{"formula": "FePtNi2N", "sg": "P4/mmm", "xc": "DFT-PBEsol", "remark": "not the ground state", "compression modulus [GPa]": 250}
{"formula": "BaYbB2O6", "sg": "#148", "xc": "SevenNet-0 (machine-learned potential)", "mean atomic volume [Å^3/atom]": 15.1}
{"formula": "CaCu", "sg": "#221", "xc": "HSE12s", "mean atomic volume [Å^3/atom]": 24.2}
{"formula": "Ag", "sg": "#225", "case": "biaxially strained by +1.5% in the (111) plane", "xc": "LAK", "mean atomic volume [Å^3/atom]": 19.7, "measured": "unstrained Ag (Fm-3m): volume 16.87 Å³/atom (diffraction)"}
{"formula": "Al3ZnIn2", "sg": "#123", "xc": "hybrid DFT (HSE06)", "mean atomic volume [Å^3/atom]": 19.7}
{"formula": "Al3N2Sb", "sg": "#156", "xc": "TPSS", "ΔEf [eV/atom]": -0.79}
{"formula": "TiPdPt", "sg": "#194", "xc": "PBEsol+DMFT", "max. long-lived d moment (PM state) [μB]": 0.171, "largest instantaneous d-shell magnetic moment [μB]": 1.579, "quasiparticle mass renormalization": 1.157}
{"formula": "CaPdTe", "sg": "#216", "xc": "DFT-PBEsol", "lowest optical phonon frequency at Γ (imaginary shown as negative) [cm⁻¹]": 110.6}